DFT results

Formula, Symmetry, Case, Theory, Result, observed
hcp In, -, -, DFT-PBE, lattice constant a 3.391 Å; lattice constant c 5.549 Å, -
MoNbZr2C4, P-1, -, DFT-PBE, lattice constant a 3.212 Å; lattice constant b 5.566 Å; lattice constant c 5.597 Å, -
half-Heusler ScNiSb, F-43m, -, DFT-r2SCAN, lattice constant a 6.083 Å, a = 6.07 Å (X-ray diffraction)
MoPBr, P6_3mc, -, PBE+D3(BJ), lattice constant a 3.209 Å; lattice constant c 12.29 Å; density 6.268 g/cm³; mean distance to the nearest neighbour 2.488 Å; mean spacing of the layers 6.143 Å, -
Sn5Li2, P4/mbm, "Bi_Sn defect (site 2 of 2), 5% Bi", DFT-r2SCAN, lattice constant a 10.26 Å; lattice constant c 3.147 Å; mean distance from the doped site to its 10 nearest neighbours 3.111 Å; change in volume per atom 1.118 %, -
ordered Si0.5Ge0.5, Cm, -, DFT (LDA), lattice constant a 14.48 Å; lattice constant b 3.883 Å; lattice constant c 9.285 Å, -
Mg3HgS2Te2, P1, -, DFT-PBEsol, lattice constant a 4.298 Å; lattice constant b 7.374 Å; lattice constant c 7.485 Å; density 4.402 g/cm³; mean distance to the nearest neighbour 2.554 Å; mean distance from Mg to its 4 nearest neighbours 2.615 Å, -
C15 Mo2Zr, Fd-3m, "Y_Zr defect, 1 in 8", DFT-r2SCAN, lattice constant a 7.621 Å; mean distance from the doped site to its 16 nearest neighbours 3.213 Å; change in volume per atom 0.879 %, -
CoFe2, Fmmm, -, DFT-PBEsol, lattice constant a 2.785 Å; lattice constant b 3.975 Å; lattice constant c 11.88 Å; density 8.618 g/cm³; mean distance to the nearest neighbour 2.413 Å; shortest distance between two atoms 2.413 Å, -
NbZr2N3, P-3m1, -, DFT-PBE, lattice constant a 3.213 Å; lattice constant c 7.824 Å; density 7.536 g/cm³; mean distance to the nearest neighbour 2.258 Å; shortest distance between two atoms 2.241 Å, -
InAs, R-3m, "Fe substituting for In, under +0.8% of biaxial strain in the (111) plane, 1 in 16", DFT-PBEsol, lattice constant a 4.030 Å; lattice constant c 9.624 Å; mean distance from the doped site to its 6 nearest neighbours 2.355 Å; change in volume per atom -0.638 %, -
ZnMgGeO4, C2/m, -, DFT-r2SCAN, lattice constant a 10.37 Å; lattice constant b 6.002 Å; lattice constant c 4.973 Å; density 4.858 g/cm³; mean distance to the nearest neighbour 1.853 Å; β of the conventional cell 90.12 °, -
RbAlSiO4, P63, -, DFT-PBE, lattice constant a 5.336 Å; lattice constant c 8.905 Å, -
WSSe, -, "nanosheet, under -1% of biaxial strain in its plane", DFT-PBE, lattice constant a 3.218 Å; height between the outermost atoms 3.278 Å, -
InAl2As3, P3m1, "Zn substituting for Al (site 2 of 2), 1 in 8", DFT-PBEsol, lattice constant a 4.092 Å; lattice constant c 10.12 Å; mean distance from the doped site to its 4 nearest neighbours 2.457 Å; change in volume per atom -0.571 %, -
Li3PSeS3, Cm, "Cl_Se defect, 1 in 8", DFT (LDA), lattice constant a 7.911 Å; lattice constant b 7.778 Å; lattice constant c 6.266 Å; mean distance from the doped site to its 4 nearest neighbours 2.409 Å; change in volume per atom 0.183 %, -
SiP, -, nanosheet, DFT-PBE, lattice constant a 3.537 Å; lattice constant b 20.58 Å; mean distance to the nearest neighbour 2.283 Å; height between the outermost atoms 4.738 Å; mean distance from P to its 3 nearest neighbours 2.289 Å, -
ordered W0.25Mo0.75Te2, Pm, "Se_Te defect (site 1 of 8), 1 in 16", r²SCAN+D3(BJ), lattice constant a 6.300 Å; lattice constant b 3.470 Å; lattice constant c 14.12 Å; mean distance from the doped site to its 3 nearest neighbours 2.525 Å; change in volume per atom -0.791 %, -
NiK2As2, C2/c, "Cu_Ni defect, 1 in 6", DFT-PBE, lattice constant a 6.629 Å; lattice constant b 14.28 Å; lattice constant c 5.749 Å; mean distance from the doped site to its 4 nearest neighbours 2.488 Å; change in volume per atom 0.434 %, -
ordered TiSi0.5Ge0.5, Pmma, "Sb_Si defect, 12.5% Sb", DFT-r2SCAN, lattice constant a 6.362 Å; lattice constant b 3.602 Å; lattice constant c 6.225 Å; mean distance from the doped site to its 6 nearest neighbours 2.731 Å; change in volume per atom 1.829 %, -
half-Heusler PtScSb, F-43m, -, DFT-r2SCAN, lattice constant a 6.356 Å, a = 6.312 Å (powder)
β-PtI2, -, -, DFT-PBEsol, lattice constant a 6.743 Å; lattice constant b 8.509 Å; lattice constant c 6.865 Å; density 7.836 g/cm³; mean distance to the nearest neighbour 2.595 Å; β of the conventional cell 105.0 °, density 7.65 g/cm³
Ba2ZrHfO6, P4/mmm, -, DFT-PBE, lattice constant a 4.219 Å; lattice constant c 8.438 Å, -
In2AlSb3, P3m1, "Cd substituting for In (site 4 of 4), 1 in 12", DFT-PBEsol, lattice constant a 4.495 Å; lattice constant c 22.36 Å; mean distance from the doped site to its 4 nearest neighbours 2.755 Å; change in volume per atom -0.445 %, -
WHfLi2O6, R3, "Pd_Li defect (3-fold site), 1 in 8", DFT-PBE, lattice constant a 5.274 Å; lattice constant c 13.94 Å; mean distance from the doped site to its 3 nearest neighbours 2.235 Å; change in volume per atom 2.323 %, -
B20 RuGe, P213, -, DFT-PBEsol, lattice constant a 4.831 Å, "a = 4.846 Å (FeSi type, x-ray diffraction)"
A15 HgTi3, -, -, DFT-PBE, lattice constant a 5.195 Å, "a = 5.189 Å (A15, gamma phase, listed for 540-760 C)"
SrCaTi2O6, I-42m, "Na substituting for Sr, 1 in 4", DFT-PBE, lattice constant a 5.471 Å; lattice constant c 7.854 Å; mean distance from the doped site to its 12 nearest neighbours 2.779 Å; change in volume per atom -0.463 %, -
ordered Ge1.5Si1.5N4, Pm, "Ga_Ge defect (site 2 of 3), 1 in 6", DFT-r2SCAN, lattice constant a 7.800 Å; lattice constant b 2.995 Å; lattice constant c 7.894 Å; mean distance from the doped site to its 4 nearest neighbours 1.871 Å; change in volume per atom 0.956 %, -
AlBiO3, C2/m, -, DFT-PBE, lattice constant a 12.33 Å; lattice constant b 3.123 Å; lattice constant c 7.036 Å; density 7.254 g/cm³; mean distance to the nearest neighbour 1.980 Å; β of the conventional cell 106.3 °, "AlBiO3 (perovskite, R3c): density 8.201 g/cm³ (from unit-cell volume)"
Sn2Si3CGe4, Imm2, "vanadium replacing Si (site 3 of 3), 1 in 9", DFT-PBE, lattice constant a 3.830 Å; lattice constant b 4.006 Å; lattice constant c 28.83 Å; mean distance from the doped site to its 4 nearest neighbours 2.435 Å; change in volume per atom 0.517 %, -
SnNa3, I4/mmm, -, DFT-PBEsol, lattice constant a 4.802 Å; lattice constant c 9.506 Å, -